Simulation summary

## Pt5SnSb (P4/mmm, tetragonal), point defect Cd_Sb, 1 of 4 replaced
HSE results
density of states within about 0.4 eV of the Fermi level: 0.195 states/eV per atom

## MgNi5, slab model of the (010) surface, thickness ≈ 11 Å, Pd substituted for the outermost Ni
GGA-PBEsol results
magnetic moment: 0.25 μB/atom

## BiNbO4 (101) surface (I4_1/a, tetragonal), slab thickness = 9.6 Å
r²SCAN results
ionization potential: 6.16 eV

## UHg2 (P6/mmm)
HSE results
remark: doubtful: it includes the strain energy of another functional's geometry
formation energy: -0.26 eV/atom
expt.: formation enthalpy -3.9 kcal/mol, or -0.0564 eV/atom

## Pb2SSe (Pm, monoclinic), point defect P_S (site 1 of 3), 1 of 12 replaced
r²SCAN results
remark: doubtful
substitution energy: 1.73 eV

## FrAsSe3 (100) surface (P2_1, monoclinic), slab thickness = 14.8 Å
PET-MAD-S 1.6 (machine-learned potential) results
surface energy: 0.35 J/m2

## AuCu2Sn3 (R-3c, rhombohedral), neutral point defect V_Cu, 24-atom cell, chemical potentials of the pure elements
r2SCAN+SOC results
remark: doubtful: it includes the strain energy of another functional's geometry
formation energy: 0.37 eV

## Fr2SnI4 (I4/mmm), (001) surface, 9.6 Å film
HSE results
mean distance to the nearest neighbour: 3.421 Å
distance between the film's outermost nuclei: 6.326 Å
shortest distance between two atoms: 3.126 Å

## HfTi3Se8 (P1)
r²SCAN results
hole mass (harmonic mean over directions): 0.305 m_e
energy of mixing from HfSe2 and TiSe2 in the Pca21 structure: 8.247 meV/atom

## TlMnVCl6 (P312), (11-20) surface, 9.5 Å film
r²SCAN results
ionization potential: 6.24 eV

## Rb2TeCl4I2 (I4/m)
LAK results
computed band gap: 2.15 eV

## AlB2-type ZrB2, point defect Fe_Zr, 1 of 8 replaced
AM05 results
remark: doubtful: it includes the strain energy of another functional's geometry
substitution energy: 4.22 eV

## Cu2GeSe3 (Cmc21), (100) surface, 11.7 Å film
GGA-PBEsol results
surface energy: 0.27 J/m2

## Pt2Sn5 (10-11) surface (R-3m, rhombohedral), slab thickness = 7.8 Å
GGA-PBEsol results
remark: doubtful
density of states within about 0.2 eV of the Fermi level: 0.454 states/eV per atom

## Ca2AuNi3Ge4 (P-4m2, tetragonal)
N12 results
density of states within about 0.4 eV of the Fermi level: 0.520 states/eV per atom

## Ni4Ag3In3 (P-3m1, trigonal), point defect Pb_In (11-fold site), 1 of 9 replaced
PET-OMAD-S (machine-learned potential) results
substitution energy: 0.40 eV

## Ni2SeTe2 (100) surface (P-1, triclinic), slab thickness = 10.9 Å
GGA-PBEsol results
remark: doubtful: the cells may differ in a second way, such as a distortion that only some of them made, so their differences needn't come from the stated change
surface energy: 0.37 J/m2

## face-centered cubic Co
PET-OMat-S (machine-learned potential) results
volume: 10.9 Å³/atom
expt.: volume 11.13 Å³/atom (diffraction)

## CoNi4Si10 (100) surface (I4/m, tetragonal), slab thickness = 8.5 Å
HSE results
remark: doubtful: it includes the strain energy of another functional's geometry
surface energy: 1.71 J/m2

## NiAs-type AlP (10-10) surface, slab thickness = 12.4 Å
r²SCAN results
computed band gap: 0.00 eV
expt.: bulk AlP (F-43m): band gap 2.45 eV (300 K)

## Sr2GaNbO6 (I4/m)
HSE results
computed band gap: 4.96 eV
expt.: band gap 3.8 eV (powder, diffuse reflectance)

## Al5N4P (I-4m2, tetragonal), neutral point defect V_Al (site 3 of 3), cell size N_atoms = 50
r²SCAN results
density of states within about 0.4 eV of the Fermi level: 0.148 states/eV per atom

## TiNb2Ga4 (I4/mmm, tetragonal), neutral point defect V_Ti, 28-atom cell, chemical potentials of the pure elements
SOGGA results
remark: doubtful: it includes the strain energy of another functional's geometry
formation energy: 2.60 eV

## TiVGe (001) surface (I4/mmm, tetragonal), slab thickness = 20.8 Å
PET-OMat-S (machine-learned potential) results
surface energy: 1.51 J/m2

## Pt2NiCuAl6 (010) surface (Cm, monoclinic), slab thickness = 8.3 Å
HSE results
remark: doubtful: it includes the strain energy of another functional's geometry
surface energy: 1.54 J/m2

## MnCu2In (Fm-3m), (110) surface, 4.3 Å film
r²SCAN results
density of states within about 0.2 eV of the Fermi level: 0.496 states/eV per atom
spin polarisation near the Fermi level: -13.91 %
largest spin moment on one atom: 4.295 μB

## Cd3Zn2S5, slab model of the (100) surface, thickness ≈ 8 Å, indexed as {110} in the underlying cubic cell, Te substituted for the outermost S
SCAN+rVV10 results
electron affinity: 3.54 eV

## CsRbInBr5 (Pmmm)
GGA-PBEsol results
mean electronic relative permittivity: 3.151
long-wavelength refractive index (mean over directions): 1.775

## YIrSn (Pnma, orthorhombic), point defect Pd_Ir, 1 of 8 replaced
GGA-PBEsol results
substitution energy: -0.37 eV

## Nb2MoRu (Fm-3m, cubic), neutral point defect V_Ru, cell size N_atoms = 32
r²SCAN results
density of states within about 0.4 eV of the Fermi level: 0.427 states/eV per atom

## Sn4S4Se3Te (Cm, monoclinic), point defect Bi_Sn (site 3 of 3), 1 of 8 replaced
r²SCAN results
lattice constant a: 13.54 Å
lattice constant b: 7.563 Å
lattice constant c: 7.783 Å
mean distance from the doped site to its 6 nearest neighbours: 2.889 Å
change in volume per atom: 1.964 %

## RuS (P4/nmm, tetragonal), two-dimensional crystal, 4-layer-thick film
vdW-DF2 results
work function: 5.07 eV